Crystal & Space group & System & experiment & Theory & Remark & Result \\
\hline
PTaO$_{4}$ & No. 65 & fixed AsTaO$_{4}$ cell & - & HSE06 & - & calculated bandgap 1.4 eV \\
Ni & No. 227 & - & Ni (Fm-3m): saturation moment per atom 0.6 μB (bulk) & PBEsol & - & magnetization M 0.4 μ_B/atom \\
BiSb$_{5}$Te$_{9}$ & - & atomically thin sheet, uniaxial strain of +0.5% parallel to the shortest primitive vector & - & PBE & - & electron affinity 4.4 eV \\
PbTl$_{2}$GeTe$_{2}$ & - & atomically thin sheet, uniaxial strain of +1.2% parallel to the shortest primitive vector & - & PBEsol & doubtful & E$_{vac}$ − E$_{F}$ 5.2 eV \\
Zn2HfTiO6 & C2/m & - & - & MACE-MPA-0 (machine-learned potential) & - & formation energy -2.6 eV atom⁻¹ \\
SiIn & No. 225 & - & - & LDA & - & volume per atom 21 Å3/atom \\
LaYAl2O6 & R32 & - & - & PBE0+D3(BJ)-ATM & - & calculated E$_{g}$^dir 6.949 eV \\
Pt$_{2}$RuNiSi$_{4}$ & No. 6 & under an applied pressure of 12 GPa & - & PBE & - & volume per atom 13 Å3/atom \\
In2PSb & R3m & at 2 GPa & - & PBEsol+D3(BJ) & - & density of states within about 0.2 eV of the Fermi energy 0.044 states/eV per atom \\
Fe2SSe & I212121 & on the lattice of Mn2SSe & - & PBE & - & average nearest-neighbor distance 2.406 Å; Fe-site bond length averaged over the 4 nearest neighbours 2.442 Å \\
ZnCdRh$_{4}$O$_{8}$ & No. 216 & - & - & PBE & doubtful & hole conductivity effective mass (directional harmonic mean) 2.202 m_e \\
Co5AgCu2 & Pm & +0.8% biaxial strain in the (100) plane & - & PBE & - & volume per atom 12 Å3/atom \\
Ga$_{2}$GeSiO$_{7}$ & No. 8 & - & - & r2SCAN & - & volume per atom 11 Å3/atom \\
D022 NbGa$_{3}$ & - & - & - & PBEsol & - & density of states within about 0.2 eV of the Fermi energy 0.158 states/eV per atom \\
TaNb$_{2}$N$_{3}$ & No. 164 & - & - & r2SCAN & - & volume per atom 11 Å3/atom \\
rhombohedral Al4C3 & R-3m & +3% uniaxial strain along [0001] & - & HSE06 & - & calculated E$_{g}$^dir 2.920 eV \\
Ge5Si3 & Pmm2 & - & - & TPSS & - & calculated E$_{g}$^dir 0.624 eV \\
MgP2O6 & C2/c & - & - & LDA & - & volume per atom 11 Å3/atom \\
rock-salt BaSe & - & - & volume 35.94 Å³/atom (diffraction) & PW91 & - & volume per atom 37 Å3/atom \\
TaNbCN & P3m1 & - & - & PBEsol & - & elastic stiffness constant C$_{13}$ 130.3 GPa; elastic stiffness constant C$_{33}$ 829.1 GPa; elastic stiffness constant C$_{44}$ 159.7 GPa \\
LiAgClBr & P4/mmm & +1.2% biaxial strain in the (100) plane & - & PBE & - & calculated E$_{g}$^dir 3.076 eV \\
Th2S3-type Ti$_{2}$O$_{3}$ & - & (001) biaxial strain, ε$_{∥}$ = +3%, ε$_{⊥}$ = 0 & - & GFN1-xTB (tight binding) & - & elastic strain energy 19.82 meV per atom; half-trace of the in-plane stress tensor (compression negative) 11.04 GPa \\
TiPt$_{4}$Te$_{6}$Se$_{4}$ & No. 156 & (0001)-plane biaxial strain: +1.2% & - & LDA & doubtful & density of states within about 0.4 eV of the Fermi energy 0.398 states/eV per atom \\
Al2NP & P3m1 & - & - & PBEsol & - & bulk modulus B$_{0}$ 117 GPa \\